Computed values

DD-r2SCANH predicts that MgS₂O₇ (P2₁) has a difference between the lowest direct and fundamental band gaps (E_dir − Eg) in DD-r2SCANH of 0.00 eV. r²SCAN predicts that Pt₅Ir₂Ni₈Hf₅ (P4/mmm) has a bulk modulus K of 225 GPa. r²SCAN predicts that Ra2GdBiO6 (P63mc) has a volumetric mass density of 8.36 g/cc, an energy relative to competing phases of 104 meV per atom and an E_coh of 5.10 eV per atom. PBE gives GdBO2F2 (Cmcm) a net spin moment of 0.00 Bohr magnetons per atom. PBE predicts that Sn₅Mg₈Li₂ (Imm2) has a net spin moment of 0.00 Bohr magnetons per atom. PBE predicts that Tl2TiCl6 (Fm-3m) has a formation energy of -1.41 eV per atom. In the lab, Tl2TiCl6 (Fm-3m) shows a formation enthalpy of -1330 kJ/mol. r²SCAN gives BeIrZr (P6̄2m) a volume of 15.6 A^3/atom. r²SCAN gives VLiN₂ (R3̄m) a net spin moment of 0.00 Bohr magnetons per atom. r²SCAN predicts that MgCaTe₂ (Pna2₁) has a formation energy of -1.36 eV per atom. r²SCAN gives Co₂FeP (I4̄) a volume of 11.0 A^3/atom. r²SCAN gives Al₆Pt₅Y₃ (P3̄m1) a net spin moment of 0.00 Bohr magnetons per atom. r2SCAN+U predicts that CrB₂O₄ (P2₁/c) (remark: the magnetic order is undecided) has a largest atom-resolved magnetic moment of 3.14 Bohr magnetons, a magnetization of 0.68 T and an energy by which FM order is favored over the best competing order of 0.0 meV per magnetic atom. G0W0@HSE06 predicts that Cd2Ni3O5 (R-3m) (start: HSE06) has an Eg (G0W0/HSE06) of 2.27 eV, a smallest same-spin direct gap from G0W0 on top of HSE06 of 2.27 eV, an energy separation between spin-up and spin-down conduction band minima from one-shot GW on HSE06 of 0.10 eV and a VBM spin splitting (G0W0, HSE06 starting point) of 0.29 eV. HSE06 gives Al₂ZnSe₄ (Fd3̄m) a theoretical smallest direct band-gap energy Eg,dir of 2.58 eV. As measured, Al2ZnSe4 (I-4) has a band gap of 3.52 eV (13 K, optical energy gap). HSE06 predicts that BeSiN₂ (Cm) has a formation energy of -1.27 eV per atom. r2SCANh predicts that SnMgP₂ (Cc) has a theoretical smallest direct band-gap energy Eg,dir of 2.24 eV, a volumetric mass density of 3.06 g/cc and an energy relative to competing phases of 114 meV per atom.